{"compound": "Sb2SiO5", "space_group": "C2/c, no. 15", "method": "an optimally tuned hybrid (PBE-based, with a spin-orbit correction)", "calculated excess of the least direct gap over the band gap, by the optimally tuned hybrid [eV]": 0.19}
{"compound": "MnCoAs2", "space_group": "P-3m1", "method": "r2SCAN, from the Fermi surface", "mean plasma frequency [eV]": 4.83}
{"compound": "LiRuAs", "space_group": "P4/nmm", "method": "r²SCAN", "density [g/cm³]": 6.17, "energy above competing phases [meV/atom]": -70, "cohesive energy [eV/atom]": 4.17, "states at Fermi level [per eV per atom]": 0.31}
{"compound": "SrAuAl", "space_group": "P2_13, no. 198", "method": "isotropic Eliashberg theory in r2SCAN", "superconducting temperature by isotropic Eliashberg theory in r2SCAN [K]": 0.0}
{"compound": "ordered KBr0.5Cl2.5", "space_group": "R-3m, no. 166", "method": "r2SCAN+rVV10", "volume [Å³ per atom]": 26.8}
{"compound": "Sb2Se2S", "space_group": "R-3m", "method": "HSE", "calculated band gap [eV]": 0.52, "measured": "Sb2Se2S (alloy, Pnma): band gap = 1.25 eV (nanostructure, optical absorption)"}
{"compound": "SnMoO4", "space_group": "P2_13, no. 198", "method": "r2SCAN+rVV10", "formation energy [eV per atom]": -1.93}
{"compound": "LuNi2Si2", "space_group": "I4/mmm, no. 139", "method": "r²SCAN", "net magnetic moment [μB per atom]": 0.00}
{"compound": "Ba2OI2", "space_group": "P42/m", "method": "HSE", "calculated least direct gap [eV]": 3.61}
{"compound": "Tl2PdSe2", "space_group": "Pbam, no. 55", "method": "r2SCAN+rVV10", "net magnetic moment [μB per atom]": 0.00}
{"compound": "Li5NBr2", "space_group": "P4/mmm, no. 123", "method": "r2SCAN+rVV10", "volume [Å³ per atom]": 19.8}
{"compound": "RhBe3", "space_group": "I4/mmm, no. 139", "method": "r²SCAN", "calculated band gap [eV]": 0.00}